Measurements on InGaP2 (alloy, F-43m) find an electron mass of 0.092 m_e (film, optically detected cyclotron resonance). When InGaP2 (space group P-4m2) (on the lattice of InAlP2) is calculated with DFT-LDA, the CBM effective mass is 0.07 m0.
We ran DFT (PBEsol) on In1 N5 Sc4 (space group R-3m) and found that its CBM effective mass is 0.36 m0.
We ran r2SCAN meta-GGA on Ba1 I1 P1 Pb1 (space group Pmm2) and found that its ΔEf is -0.83 eV atom⁻¹.
We ran PET-OMat-S (machine-learned potential) on Al1 As1 In1 Sb1 (space group P3m1) and found that its C44 is 21.77 GPa, its ν_VRH is 0.274, its estimated Vickers hardness (empirical correlation) is 3.910 GPa, its longitudinal sound speed in the polycrystalline material is 4.201 km/s, its shear sound speed (polycrystalline) is 2.345 km/s and its θD from elastic constants is 250.6 K.